Within HSE06@PBE, a (110)-oriented surface of chalcopyrite silver indium telluride (7.0 Å thick layer) is found to have a calculated E_gap of 1.71 eV. When bulk AgInTe2 (chalcopyrite, I-42d) is measured, the band gap is 0.96 eV.
SnSi3Ge2N8 in Pm, #6 was studied in PET-OMat-S+D3(BJ) (machine-learned potential), where its G_VRH equals 77.63 GPa, its E_Hill equals 198.7 GPa, its maximum phonon frequency at Γ (simulation cell) equals 1017 cm-1, its energy relative to the composition-weighted average of SnGe5N8 and SnSi5N8 in their Pm forms equals 10.64 meV/atom, its Poisson's ratio (Hill) equals 0.280 and its empirical Vickers hardness estimate equals 11.72 GPa.
ZnCdTi2O6 in R3, #146 was studied in GGA-PBEsol, where its transverse wave speed cT in a polycrystalline solid equals 3.100 km s⁻¹ and its Debye temperature from elastic constants equals 467.4 K.
SiGeC2 in P4/mmm, #123 was studied in MACE-MPA-0 (machine-learned potential), where its volume equals 9.8 A^3/atom.
A (001)-oriented surface of europium(II) telluride in Fm-3m, #225 (6.4 Å thick layer) was studied in GGA-PBEsol (remark: doubtful), where its D(E) averaged from about 0.2 eV below to about 0.2 eV above EF equals 0.684 states/eV per atom and its spin polarization near the Fermi level equals 93.26 %.
Within GGA-PBE, the neutral indium vacancy in InAl3N4 in P3m1, #156 (32 atoms/cell) (remark: doubtful: the moment doesn't fit the electron count, so bands are partly filled on this k-mesh) is found to have a net μ_spin per cell of 1.506 Bohr magnetons and a largest atomic spin magnetic moment of 0.403 Bohr magnetons.
MgZn3O4 in Cm, #8 was studied in LAK, where its calculated E_gap equals 2.02 eV. When MgZn3O4 (alloy, P63mc) is measured, the band gap is 3.83 eV (film, optical absorption).
Within GGA-PBE, F substituting for O (next to 2 Hf and 1 Ti) in HfTiO4 in I-4m2 (1 in 20) (remark: doubtful) is found to have a net μ_spin per cell of 0.111 Bohr magnetons and a largest atomic spin magnetic moment of 0.023 Bohr magnetons.